Computed values

## RbInS2 in I4/mcm
r2SCAN+rVV10 results
volumetric mass density: 4.10 g/cm³
signed distance to the hull of all other phases (positive above): 24 meV/atom
E_coh: 3.56 eV/atom

## BaCrTiF7 in Cc
r2SCAN results
maximum on-site magnetic moment: 3.03 μB
spontaneous magnetization: 0.00 T
energy of the lowest non-ferromagnetic order relative to the ferromagnetic state: 0.0 meV per magnetic atom

## Cs2CdMn2S4 in P42/nnm
a study of an altermagnet's splitting in HSE06 (with r2SCAN+rVV10's k-mesh correction) results
remark: from a coarse k-mesh
average altermagnetic splitting ⟨ΔE⟩ from HSE06: 0.052 eV

## Be2Eu2AsP in P-6m2
r2SCAN results
total magnetic moment per atom: 2.49 μB/atom

## AlCuMn2Ba2P4 in P4_2/nmc
r2SCAN results
total magnetic moment per atom: 0.00 μB/atom

## NaSbSe2 in Cc
r2SCAN with spin-orbit coupling results
r2SCAN spin splitting at the valence band maximum: 63 meV
valence-band-edge Rashba constant calculated with r²SCAN: 0.49 eV Å
single-axis spin fraction at the valence band edge in r²SCAN: 72 %
r²SCAN spin-splitting energy ΔE at the CBM: 44 meV
valley splitting at the valence band maximum (r2SCAN): 0.000 meV

## GdHTe in P-6m2
r2SCAN results
maximum on-site magnetic moment: 6.91 μB
spontaneous magnetization: 0.00 T
energy of the lowest non-ferromagnetic order relative to the ferromagnetic state: -6 meV per magnetic atom

## cobalt iron fluoride CoFeF6 in P2/m
r2SCAN+U results
calculated lowest direct bandgap: 2.28 eV

## rubidium tetrafluoroborate (RbBF4) in F-43m
r2SCAN results
volume: 18.3 Å³ per atom
experimental value: RbBF4 (Pnma): volume 15.61 Å³/atom (diffraction)

## half-Heusler LuPtBi in F-43m
PBE results
volumetric mass density: 12.91 g/cm³
signed distance to the hull of all other phases (positive above): -121 meV/atom
E_coh: 5.04 eV/atom
DOS at EF: 0.06 per eV per atom

## Rb2AsS3 in C2/m
r2SCAN+rVV10 results
volumetric mass density: 2.83 g/cm³
signed distance to the hull of all other phases (positive above): 48 meV/atom
E_coh: 3.25 eV/atom

## strontium mercury sulfide Sr2HgS3 in C2/m
r2SCAN results
total magnetic moment per atom: 0.00 μB/atom

## Mg3CuAu2Al3 intermetallic in P-62m
r2SCAN results
modulus of elasticity in shear: 23 GPa
tensile modulus: 64 GPa

## FeLaPbBaO6 in P1
r2SCAN+U results
calculated lowest direct bandgap: 1.56 eV

## double perovskite CrCa2SbO6, double counting: following, kelvin: 600
PBEsol+DMFT at 600 K results
average long-lived magnetic moment of the Cr atoms from DMFT: 2.9 μB

## calcium bismuth iodide Ca3BiI3 in Pm-3m
DD-r2SCANH with spin-orbit coupling results
smallest vertical gap relative to the band gap Eg, both from DD-r2SCANH: 0.00 eV

## beryllium oxide (BeO) in Cmc2_1
an optimally tuned hybrid results
calculated band gap: 10.92 eV
experimental value: BeO (bromellite, P63mc): band gap 10.2 eV

## cobalt manganite (CoMn2O4) in I4_1/a
r2SCAN+rVV10 results
total magnetic moment per atom: 0.71 μB/atom
experimental value: CoMn2O4 (spinel): saturation moment per atom 0.014 μB (4 K)

## alpha-quartz-type boron arsenate
r2SCAN results
incompressibility: 87 GPa
experimental value: BAsO4 (I-4): bulk modulus 49 GPa (powder, high-pressure X-ray diffraction)

## potassium lead tantalum oxide KPb2Ta3O10 in P1
r2SCAN results
modulus of elasticity in shear: 38 GPa
tensile modulus: 100 GPa

## chromium niobium fluoride CrNbF6 in P-1
r2SCAN+U results
ΔEf: -3.06 eV/atom

## LaIrAs in I41md
r2SCAN results
ΔEf: -1.18 eV/atom

## GdGa4 in Imma
r2SCAN results
calculated band gap: 0.00 eV

## PrPd2As2 in I4/mmm
r2SCAN results
remark: 4f moments left out
total magnetic moment per atom: 0.00 μB/atom